Computed values

When the (100) surface of Zn2CdTe3 in Cmc21 (13.1 Å film) is calculated with r2SCAN, the ionisation energy is 5.61 eV.
We ran HSEsol on the VTiO4(010) surface in Imm2, orthorhombic (thickness t = 3.8 Å) (remark: doubtful) and found that its electron affinity χ is 4.36 eV.
When Ga6CdN2P5 in Imm2, orthorhombic (small pair separation) is calculated with r2SCAN, the shortest Cd–Cd distance is 3.653 Å.
When a neutral O vacancy (VO) (3-fold site) in NbBiBa2O6 in R3, rhombohedral (pure-element reservoirs, 30-atom supercell) is calculated with HSE06 (remark: doubtful: it includes the strain energy of another functional's geometry), the formation energy E_f is 3.47 eV.
When the Sr2GeO4(010) surface in Fddd, orthorhombic (thickness t = 7.8 Å) is calculated with HISS, the electron affinity χ is 2.28 eV.
When a neutral B-on-Sb antisite (BSb) in B4PAs2Sb in R3m, rhombohedral (pure-element reservoirs, 32-atom supercell) is calculated with PBEsol, the formation energy E_f is 0.79 eV.
We ran r2SCAN on the SrGeSe3(001) surface in C2/m, monoclinic (thickness t = 4.7 Å) and found that its electron affinity χ is 3.49 eV.
When ZnCu2SiS3Se in Cm, monoclinic is calculated with HSE06, the volume per atom is 19.0 A^3/atom.
When NbHfSeSTe2 in P1, triclinic is calculated with r2SCAN+rVV10 (remark: doubtful: the average over energy may be far from the value at the Fermi level itself, and can even change the other way), the N(E) within ~0.4 eV of E_F is 0.467 states/eV per atom.
When the MnSr2O3F(100) surface in P4/nmm, tetragonal (thickness t = 3.8 Å) is calculated with HSE12s (remark: not the ground state), the largest on-site spin moment is 3.448 μB.
We ran r2SCAN on Pt4BaSi4 in I4/m, tetragonal and found that its N(E) within ~0.2 eV of E_F is 0.237 states/eV per atom.
We ran HSE06 on Ni3PdTiZr2P4 in Pm, monoclinic and found that its calculated VBM–CBM gap is 0.00 eV.
We ran r2SCAN+rVV10 on the PdCo4Sc5(110) surface in P4/mmm, tetragonal (thickness t = 6.5 Å) and found that its work function Φ is 4.01 eV.
When a neutral Br vacancy (VBr) in TaOCl2Br in C2/m, monoclinic (cell size N_atoms = 30) is calculated with r2SCAN+D3(BJ), the mean outward NN displacement Δr around the defect is 0.612 Å and the maximum atomic displacement in the host lattice is 0.646 Å.
When a two-dimensional crystal of ZrS2Br2 in C2/m, monoclinic (1 monolayer) is calculated with HISS, the electron affinity χ is 4.25 eV.
When the Al3AuY3Ge2(10-10) surface in P-62m, hexagonal (thickness t = 6.0 Å) is calculated with HSE06, the calculated VBM–CBM gap is 0.00 eV.
When Al3ZnEu in F222, orthorhombic is calculated with PET-OMat-S (machine-learned potential), the volume per atom is 20.8 A^3/atom.
When HgCd2SSeTe in C2, monoclinic is calculated with r2SCAN, the mean nearest-neighbour (NN) distance of cadmium for a coordination number of 4 is 2.668 Å and the mean nearest-neighbour (NN) distance of mercury for a coordination number of 4 is 2.736 Å.
We ran PBEsol on a neutral Ga vacancy (VGa) (5-fold site) in Ga3IrCa in I4mm, tetragonal (cell size N_atoms = 25) and found that its mean outward NN displacement Δr around the defect is -0.074 Å and its maximum atomic displacement in the host lattice is 0.213 Å.
We ran MGGAC on YSc2Ir3 in P4/mmm (remark: doubtful) and found that its N(E) within ~0.2 eV of E_F is 0.273 states/eV per atom.
We ran HSE06 on ZrCu3NaTeSeS2 in Cm, monoclinic and found that its effective mass of electrons is 0.52 m₀.
When the Cu5ScY4(110) surface in P4/mmm, tetragonal (thickness t = 9.6 Å) is calculated with HSE06, the N(E) within ~0.2 eV of E_F is 0.750 states/eV per atom.
We ran PBEsol on VAlO3 in C2/m, monoclinic and found that its volume per atom is 9.5 A^3/atom.
When the Sn4Pt3(001) surface in C2/m, monoclinic (thickness t = 10.8 Å) is calculated with HSE06, the N(E) within ~0.2 eV of E_F is 0.401 states/eV per atom.
When the B2 CoZr(110) surface (thickness t = 11.1 Å) is calculated with PBEsol (remark: not the ground state), the work function Φ is 3.84 eV.
When substitutional Ni on the Fe site (NiFe) in L12 Pd3Fe (dopant: Ni, 25%) is calculated with PBEsol, the N(E) within ~0.4 eV of E_F is 1.121 states/eV per atom, the spin polarization near the Fermi level is -35.93 %, the M_tot per cell is 13.69 μB and the largest on-site spin moment is 3.284 μB.
We ran r2SCAN on the CuAg2Co(11-20) surface in R3m, rhombohedral (thickness t = 4.1 Å) and found that its work function Φ is 4.28 eV.
We ran PBEsol on OsRuTe4 in P2/m, monoclinic and found that its effective mass of electrons is 0.67 m₀.
When the (010) surface of Ti6RuCu5 in Cmm2 (13.1 Å film) is calculated with r2SCAN+rVV10, the specific surface energy is 2.10 J/m2.
We ran r2SCAN on substitutional As on the Se site (AsSe) (site 3 of 10) in a sheet of PtSn2Hf2Se10 (dopant: As, 10%) and found that its work function Φ is 5.78 eV.
When a neutral N interstitial in Ti3VTe8 in R-3m (24-atom cell, from the pure elements) is calculated with r2SCAN+D3(BJ), the formation energy E_f is 0.41 eV.
When gittinsite (ZrCaSi2O7) is calculated with r2SCAN, the volume per atom is 12.5 A^3/atom. Measurements on ZrCaSi2O7 (C2) find a volume of 12.38 Å³/atom (diffraction).